DFT results

AgZn2AlS4 (#121) by CAM-B3LYP => volume 20.8 Å³/atom
artroeite (H2PbAlO2F3) by HSE06 => volume 11.3 Å³/atom [experimental value: volume = 11.03 Å³/atom (diffraction)]
CoPtF6 (#148) by r2SCAN => volume 12.3 Å³/atom [experimental value: volume = 12.46 Å³/atom (diffraction)]
Nb6CoRh (#200) by LDA => volume 16.0 Å³/atom
Ba4N2FBr (#12) by PBEsol => volume 25.1 Å³/atom
Rb4OBr2 (I4/mmm) by MACE-MPA-0 (machine-learned potential) => volume 37.7 Å³/atom [experimental value: volume = 36.52 Å³/atom (diffraction)]
BaCaSnSb2 (#5) by PBEsol => volume 31.9 Å³/atom
Ti2TaMo3 (#156) by EAM (force field) => volume 16.6 Å³/atom
Ni2Co5CuAl8 (#38) by r2SCAN => volume 11.7 Å³/atom
CuAgAl2S3Te (#1) by LDA => volume 20.7 Å³/atom
PbHfO3 (R-3c) by HSE06 => volume 13.8 Å³/atom [experimental value: PbHfO3 (Pbam): volume = 14.12 Å³/atom (diffraction)]
WMoRu5Ag (#38) by HISS => volume 14.0 Å³/atom